CsReS4 (I4_1/amd, #141); GGA-PBE (remark: without LO-TO splitting); highest Γ-point phonon frequency: 501 1/cm
NaLiTe2 (P3m1); SevenNet-l3i5 (machine-learned potential) (remark: without LO-TO splitting); highest Γ-point phonon frequency: 223 1/cm
MoReS4, sheet, +0.5% uniaxial strain along a shortest lattice vector; MACE-MPA-0 (machine-learned potential) (remark: without LO-TO splitting); highest Γ-point phonon frequency: 439 1/cm
cubic LaAlO3, +2.4% biaxial strain in the (001) plane; GGA-PBEsol (remark: without LO-TO splitting); highest Γ-point phonon frequency: 734 1/cm
Li2PdO2 (Immm, #71); RPBE (remark: without LO-TO splitting); highest Γ-point phonon frequency: 584 1/cm
MoS2, sheet; r²SCAN (remark: without LO-TO splitting); highest Γ-point phonon frequency: 470 1/cm
Mg2HfSiO6 (R3, #146); MACE-MPA-0 (machine-learned potential) (remark: without LO-TO splitting); highest Γ-point phonon frequency: 696 1/cm
TlNbO4 (Cmmm); GGA-PBEsol (remark: without LO-TO splitting); highest Γ-point phonon frequency: 735 1/cm
tetragonal GeO2, +1.12% shear strain between [110] and [001]; GGA-PBEsol (remark: without LO-TO splitting); highest Γ-point phonon frequency: 817 1/cm [measured: unstrained GeO2 (rutile, P42/mnm): highest zone-centre phonon 870 cm⁻¹ (single crystal, nonpolarized backscattering Raman)]
In4P3As (P3m1, #156); GGA-PBEsol (remark: without LO-TO splitting); highest Γ-point phonon frequency: 325 1/cm
β-Li3N (P6_3/mmc, #194), +2.25% biaxial strain in the (10-10) plane, other dimensions held; DFT-LDA (remark: without LO-TO splitting); highest Γ-point phonon frequency: 609 1/cm
GeSi2O6 (C2, #5), +1.5% shear strain between [010] and [100]; GGA-PBEsol (remark: without LO-TO splitting); highest Γ-point phonon frequency: 1091 1/cm
NaCl-type GaAs; PET-MAD-S 1.6 (machine-learned potential) (remark: without LO-TO splitting); highest Γ-point phonon frequency: 116 1/cm [measured: GaAs (F-43m): highest zone-centre phonon 269 cm⁻¹ (far-infrared ellipsometry)]
YGaO3 (C2/m, #12); MACE-MPA-0 (machine-learned potential) (remark: without LO-TO splitting); highest Γ-point phonon frequency: 677 1/cm
strontiofluorite (SrF2); r²SCAN (remark: without LO-TO splitting); highest Γ-point phonon frequency: 290 1/cm [measured: highest zone-centre phonon 383 cm⁻¹ (fluorite, 300 K)]
rock salt ScN (Fm-3m, #225), +4.5% biaxial strain in the (001) plane, other dimensions held; GGA-PBEsol (remark: without LO-TO splitting); highest Γ-point phonon frequency: 311 1/cm [measured: ScN (Fm-3m): highest zone-centre phonon 340.7 cm⁻¹ (film, spectroscopic ellipsometry)]
hcp Zr, -1.2% biaxial strain in the (0001) plane; PET-MAD-S 1.6 (machine-learned potential) (remark: without LO-TO splitting); highest Γ-point phonon frequency: 153 1/cm
TaVCo4 (F-43m, #216); MACE-MPA-0 (machine-learned potential) (remark: without LO-TO splitting); highest Γ-point phonon frequency: 344 1/cm
cubic perovskite MgTiO3; r²SCAN (remark: without LO-TO splitting); highest Γ-point phonon frequency: 646 1/cm [measured: MgTiO3 (R-3): highest zone-centre phonon 714 cm⁻¹ (powder, 293 K, Raman spectroscopy)]
perovskite LuCrO3, at 3 GPa; PET-OMat-S+D3(BJ) (machine-learned potential) (remark: not the ground state; without LO-TO splitting); highest Γ-point phonon frequency: 686 1/cm
Zn4SSe2Te (I-4, #82); PET-OMAD-S (machine-learned potential) (remark: without LO-TO splitting); highest Γ-point phonon frequency: 284 1/cm
Cs2GeBrI5 (I4mm, #107), on the lattice of Cs2SnBrI5; PET-OMAD-S (machine-learned potential) (remark: without LO-TO splitting); highest Γ-point phonon frequency: 182 1/cm
SnSiO4 (Cc, #9); GGA-PBE (remark: without LO-TO splitting); highest Γ-point phonon frequency: 1085 1/cm
Hf3Sn3N8 (R-3m, #166); PET-OMat-S (machine-learned potential) (remark: without LO-TO splitting); highest Γ-point phonon frequency: 772 1/cm
δ-WN (P-6m2), +2.4% uniaxial strain along [1-100]; DFT-LDA (remark: without LO-TO splitting); highest Γ-point phonon frequency: 490 1/cm
Ag2In2IClBr2 (P4mm); GGA-PBE (remark: without LO-TO splitting); highest Γ-point phonon frequency: 140 1/cm
BaSrAl7Ge (P4mm, #99); PET-OMat-S (machine-learned potential) (remark: without LO-TO splitting); highest Γ-point phonon frequency: 325 1/cm
TlSe-type TlInS2 (I4/mcm), +1.5% shear strain between [001] and [100]; r²SCAN (remark: without LO-TO splitting); highest Γ-point phonon frequency: 337 1/cm
CdInAlO4 (R3m); MACE-MPA-0 (machine-learned potential) (remark: without LO-TO splitting); highest Γ-point phonon frequency: 635 1/cm
W2Ru (P-3m1, #164); r²SCAN (remark: without LO-TO splitting); highest Γ-point phonon frequency: 181 1/cm
tetragonal ZrO2, at 1.5 GPa; r²SCAN (remark: without LO-TO splitting); highest Γ-point phonon frequency: 655 1/cm [measured: ZrO2 (tetragonal, P42/nmc) at ambient pressure: highest zone-centre phonon 648 cm⁻¹ (powder, Raman spectroscopy)]
Sr2HfTaO6 (I4/m); GGA-PBEsol (remark: without LO-TO splitting); highest Γ-point phonon frequency: 796 1/cm